BaPbHf₂O₆ [No. 123] / SevenNet-l3i5 (machine-learned potential) / K_0: 160 GPa
L10 NiFe [P4/mmm], +1.5% uniaxial strain along [001] / DFT (LDA) / mean density of states in a window of roughly ±0.2 eV centred on E_F: 0.606 states/eV per atom / average Fermi velocity: 4.834 10⁵ m/s / spin polarization P close to the Fermi level: -37.20 % / largest atomic spin magnetic moment: 2.660 μ_B / E_strain: 1.985 meV/atom / uniaxial stress (tension positive): 3.486 GPa; vs experimental value: unstrained Fe0.5Ni0.5 (alloy, Fm-3m): ordered moment 2.6 μB (for Fe, neutron diffraction and magnetometry)
Cd₄Zn₃Te₇ [No. 44] / Stillinger-Weber (force field) / atomic volume: 31.5 Å³ per atom
AuCu₃OS [No. 160] / PBE+U+D3 (remark: doubtful: it relaxed to a cell whose proportions differ from the given one's by over 8%) / K_0: 85 GPa
wurtzite InN [No. 186] / DFT (r2SCAN) / shear modulus (VRH average): 56.98 GPa / E_VRH: 150.4 GPa / second-order elastic constant C11: 223.3 GPa / second-order elastic constant C12: 109.4 GPa / second-order elastic constant C13: 90.29 GPa / second-order elastic constant C33: 228.5 GPa; vs experimental value: C12 104 GPa (298 K); InN (P63mc): C11 225 GPa (film, grazing-incidence inelastic x-ray scattering), C13 108 GPa (film, grazing-incidence inelastic x-ray scattering), C33 265 GPa (film, grazing-incidence inelastic x-ray scattering)
TaNbVN₃ [No. 156] / SevenNet-l3i5 (machine-learned potential) / K_0: 209 GPa
BiSb₃S₃Te₃, 2D sheet, in-plane ε_xx = ε_yy = +3% / DFT-PBE / average nearest-neighbor distance: 2.813 Å / distance between the outermost atomic planes: 6.945 Å / minimum first-shell coordination distance d_min of Bi: 2.892 Å / maximum first-shell Bi–neighbour separation r_max: 3.114 Å
Si₇C [No. 156], +0.8% axial strain in the [112̄0] direction / Tersoff (force field) / E_strain: 0.444 meV/atom / uniaxial stress (tension positive): 1.017 GPa
Ta₂S₅ [No. 59] / DFT-PBEsol (remark: without LO-TO splitting) / top zone-centre optical mode: 522 cm⁻¹
SnGe₂O₆ [No. 5], (010)-plane biaxial strain: +2% / DFT-PBE / electron band mass: 0.43 m₀
ordered W₀.₅Mo₀.₅TaS₄ [No. 156] / rev-vdW-DF2 / computed energy band gap: 0.00 eV
Mg2TiGeO6 [R3] / DFT-PBE / electron band mass: 1.37 m₀